DFT results

According to PET-OMAD-S (machine-learned potential), GeO₄Zn₂ (#74) has a mean atomic volume of 10.5 A^3/atom. When GeO4Zn2 (R-3) is measured, the volume is 13.41 Å³/atom (diffraction).
According to r2SCAN, As₄NiZr₂ (#115) has a mean atomic volume of 17.9 A^3/atom.
At the PBEsol level, Cd₅HgSe₄Te₂ (#156) shows a mean atomic volume of 30.2 A^3/atom.
According to r2SCAN, Ca₂LaNiSr (#123) has a mean atomic volume of 36.5 A^3/atom.